First-principles data

Within r2SCAN, Y2ScGaN4 in R3m, No. 160 is found to have a formation energy of -1.48 eV/atom.

Within PBEsol, LiNbO3-type GaFeO3 in R3c, No. 161 (remark: not the ground state; doubtful) is found to have a formation energy of -1.51 eV/atom.

Within PET-OMat-S (machine-learned potential), HfZr7C6N2 in C2/m, No. 12 is found to have a formation energy of -1.20 eV/atom.

Within LDA, Pt2S2SeTe in P3m1 (remark: doubtful: it includes the strain energy of another functional's geometry) is found to have a formation energy of -0.43 eV/atom.

ZrSiC2 in P63mc, No. 186 was studied in SevenNet-0 (machine-learned potential), where its formation energy equals -0.11 eV/atom.

Within PBE, Hf3ZrMn8 in P3m1, No. 156 (remark: doubtful: it includes the strain energy of another functional's geometry) is found to have a formation energy of -0.25 eV/atom.

CoPtSi2 in Pmc21 was studied in r2SCAN, where its formation energy equals -0.59 eV/atom.

InBAsP in I212121, No. 24 was studied in PBE, where its formation energy equals 0.13 eV/atom.

Within BLYP, orthorhombic zinc silicon nitride in Pna21, No. 33 is found to have a formation energy of -0.91 eV/atom.

Within LDA, MgSnGe2O4 in Amm2, No. 38 is found to have a formation energy of -1.73 eV/atom.

Ga3AlIn2N6 in P31m was studied in PBEsol, where its formation energy equals -0.50 eV/atom.

Ta2NbAsO10 in Amm2, No. 38 was studied in r2SCAN (remark: doubtful: it includes the strain energy of another functional's geometry), where its formation energy equals -2.50 eV/atom.

yttrium oxide (Y2O3) in R-3c, No. 167 was studied in r2SCAN (remark: doubtful: it includes the strain energy of another functional's geometry), where its formation energy equals -3.89 eV/atom. When Y2O3 (C) is measured, the formation enthalpy is -1905.3 kJ/mol (298 K).

Within PET-OMAD-S (machine-learned potential), MgCdIn4S8 in F-43m, No. 216 is found to have a formation energy of -0.75 eV/atom.

Within PBEsol, V6As5P in P-62m is found to have a formation energy of -0.58 eV/atom.

HfAl in P-6m2, No. 187 was studied in RPBE (remark: doubtful: it includes the strain energy of another functional's geometry), where its formation energy equals -0.19 eV/atom. In experiments on HfAl (Cmcm), the formation enthalpy is -79.79 kJ/mol (direct synthesis calorimetry).

Within vdW-DF-C09, LaYO3 in C2/m (remark: doubtful: it includes the strain energy of another functional's geometry) is found to have a formation energy of -3.76 eV/atom.

Within revPBE, a sheet of HfZrSe2Te2 in P2/m (1 layer) (remark: doubtful: it includes the strain energy of another functional's geometry) is found to have a formation energy of -1.10 eV/atom.

Cs2Li2SiO4 in P-1, No. 2 was studied in MACE-MPA-0 (machine-learned potential), where its formation energy equals -2.29 eV/atom.

Within LDA, Ta2Ag3W3 in R-3m (remark: doubtful: it includes the strain energy of another functional's geometry) is found to have a formation energy of 0.74 eV/atom.

Within RPBE, Au4Pb2P3Sb in Cm, No. 8 (remark: doubtful: it includes the strain energy of another functional's geometry) is found to have a formation energy of -0.02 eV/atom.

Ge4Si3C in P3m1, No. 156 was studied in LDA (remark: doubtful: it includes the strain energy of another functional's geometry), where its formation energy equals 0.34 eV/atom.

TaNbRu2 in P4/mmm, No. 123 was studied in r2SCAN, where its formation energy equals -0.33 eV/atom.

Within r2SCAN, Ga5AlSb3P3 in Cm, No. 8 (remark: doubtful: it includes the strain energy of another functional's geometry) is found to have a formation energy of -0.34 eV/atom.